Calculated properties

vdW-DF3-opt2 predicts that alpha-CdSO4 [Pmn21] has a cell length a of 6.569 Å, a b-axis length of 4.708 Å and a cell parameter along the c axis of 4.751 Å. As measured, it has a = 6.558, b = 4.698, c = 4.719 Å (diffraction, on the paper's own axes).
SCAN predicts that L10 PtHg has a cell length a of 2.958 Å and a cell parameter along the c axis of 3.946 Å. As measured, it has a = 2.971, c = 3.825 Å (diffraction).
BLYP predicts that ilmenite-type MgSiO3 has a cell length a of 4.809 Å and a cell parameter along the c axis of 13.806 Å. Experimentally, MgSiO3 (R-3) has a = 4.722, c = 13.56 Å (ilmenite, hexagonal setting, powder X-ray diffraction).
revPBE gives D022 VNi3 a cell length a of 3.551 Å and a cell parameter along the c axis of 7.254 Å. As measured, it has a = 3.522, c = 7.184 Å (diffraction).